{"formula": "Ge2ZrSnO6", "sg": "P4/mmm", "xc": "HSE06@PBE", "calculated smallest direct gap [eV]": 3.115}
{"formula": "rhombohedral ordered K0.5Na0.5I", "sg": "R-3m", "xc": "GW (G0W0@PBE)", "calculated smallest direct gap [eV]": 5.947}
{"formula": "WMoS4", "case": "sheet, +0.75% biaxial strain in its plane", "xc": "HSE06@PBE", "calculated smallest direct gap [eV]": 2.199}
{"formula": "tetragonal RbAgO", "sg": "I4/mmm", "xc": "HSE06", "calculated smallest direct gap [eV]": 2.778}
{"formula": "tetragonal SnSi2C3", "sg": "I-4m2", "xc": "PBE0@PBE", "calculated smallest direct gap [eV]": 3.289}
{"formula": "monoclinic SnWO5", "sg": "Cm", "case": "under an applied pressure of 10 GPa", "xc": "revTPSS", "calculated smallest direct gap [eV]": 2.083}
{"formula": "tetragonal STO", "case": "+1.5% shear, axes [110] and [001]", "experiment": "unstrained SrTiO3 (perovskite, I4/mcm): band gap 3.26 eV (single crystal, 3 K, optical absorption)", "xc": "LDA", "calculated smallest direct gap [eV]": 1.907}
{"formula": "Ge5SnN8", "sg": "Pm", "case": "-1% biaxial strain in the (100) plane", "xc": "PBEsol", "calculated smallest direct gap [eV]": 1.351}
{"formula": "hexagonal cadmium telluride", "sg": "P63mc", "case": "+0.8% (0001) biaxial strain", "experiment": "CdTe (P63mc): band gap 1.47 eV (film, UV-Vis absorption)", "xc": "PBEsol", "calculated smallest direct gap [eV]": 0.714}
{"formula": "trigonal In2AlP2As", "sg": "P3m1", "case": "-3% (0001) biaxial strain", "xc": "GW (G0W0@PBE)", "calculated smallest direct gap [eV]": 1.456}
{"formula": "marcasite iron(II) disulfide", "case": "(001) biaxial strain, ε∥ = +3%, ε⊥ = 0", "xc": "GW (G0W0@PBEsol)", "remark": "doubtful: the step to a band edge, which was taken from another method's bands, may not hold here", "calculated smallest direct gap [eV]": 0.926}
{"formula": "orthorhombic Pb3SO6", "sg": "Cmcm", "xc": "HSE06@PBE", "calculated smallest direct gap [eV]": 3.865}
{"formula": "monoclinic MgBi2SnO6", "sg": "Cm", "case": "under an applied pressure of 5 GPa", "xc": "HSE06", "remark": "doubtful: the step to a band edge, which was taken from another method's bands, may not hold here", "calculated smallest direct gap [eV]": 4.276}
{"formula": "orthorhombic BaPbSn2O6", "sg": "Amm2", "case": "-4.5% (100) biaxial strain", "xc": "HSE06@PBE", "calculated smallest direct gap [eV]": 4.172}
{"formula": "cubic ordered Sn0.125Si0.875", "sg": "P-43m", "case": "using the Si7Ge cell parameters", "xc": "rev-vdW-DF2", "remark": "doubtful: the gap is so narrow that the bands may be crossed or inverted", "calculated smallest direct gap [eV]": 0.122}
{"formula": "cubic strontium hafnate", "experiment": "SrHfO3 (Pnma): band gap 6.1 eV (film, spectroscopic ellipsometry)", "xc": "LDA", "calculated smallest direct gap [eV]": 3.897}
{"formula": "Ge2SbAlS5", "case": "sheet", "xc": "HSE06", "calculated smallest direct gap [eV]": 1.036}
{"formula": "monoclinic ordered MoS0.25Se1.75", "sg": "Pm", "xc": "GLLB-SC", "calculated smallest direct gap [eV]": 1.579}
{"formula": "orthorhombic ordered Sn0.5Ge0.5O", "sg": "Cmc21", "xc": "HSE06@PBE", "calculated smallest direct gap [eV]": 2.938}
{"formula": "SiO2", "sg": "C2", "case": "-2% biaxial strain in the (001) plane", "experiment": "unstrained SiO2 (P42/mnm): optical gap 8.75 eV (single crystal, 290 K, optical absorption threshold)", "xc": "PBE", "calculated smallest direct gap [eV]": 5.741}
{"formula": "Na3LiS4", "sg": "P-6m2", "case": "-1% uniaxial strain along [0001]", "xc": "GW (G0W0@PBE)", "calculated smallest direct gap [eV]": 2.847}
{"formula": "hexagonal zinc sulphide", "case": "initial structure: wurtzite", "experiment": "band gap 3.87 eV", "xc": "B3LYP", "calculated smallest direct gap [eV]": 3.815}
{"formula": "trigonal InAl5N6", "sg": "P3m1", "case": "using the InGa5N6 cell parameters", "xc": "B3LYP", "calculated smallest direct gap [eV]": 2.869}
{"formula": "tetragonal Li2PbGeS4", "sg": "I-4", "case": "(001) biaxial strain, ε∥ = -3%, ε⊥ = 0", "xc": "HSE06", "calculated smallest direct gap [eV]": 2.502}
{"formula": "trigonal Sc2Ge2Se5", "sg": "P-3m1", "xc": "LDA", "calculated smallest direct gap [eV]": 0.673}
{"formula": "tetragonal Li4CaSe2I2", "sg": "P4/mmm", "case": "using the Li4SrSe2I2 cell parameters", "xc": "GW (G0W0@PBE)", "calculated smallest direct gap [eV]": 4.627}
{"formula": "AuCuI2", "sg": "R3m", "case": "at 1.5 GPa", "xc": "PBE", "calculated smallest direct gap [eV]": 0.334}
{"formula": "Pb2SSe", "sg": "R-3m", "case": "-1.5% uniaxial strain along [1-100], other dimensions held", "experiment": "unstrained PbS0.5Se0.5 (alloy, Fm-3m): band gap 0.33 eV (300 K)", "xc": "HSE06", "calculated smallest direct gap [eV]": 0.895}
{"formula": "orthorhombic hafnium germanate", "sg": "Cmmm", "xc": "HSE06", "calculated smallest direct gap [eV]": 3.380}
{"formula": "orthorhombic Ga2B2N3As", "sg": "Pmm2", "case": "under an applied pressure of 2 GPa", "xc": "HSE06@PBE", "calculated smallest direct gap [eV]": 2.231}
{"formula": "rhombohedral ordered Cd0.25Mg0.75S0.25Se0.75", "sg": "R3m", "xc": "PBE", "calculated smallest direct gap [eV]": 2.000}
{"formula": "monoclinic SnSi11", "sg": "Cm", "case": "+1.5% (001) biaxial strain", "xc": "PBEsol", "remark": "doubtful: the gap is so narrow that the bands may be crossed or inverted", "calculated smallest direct gap [eV]": 0.248}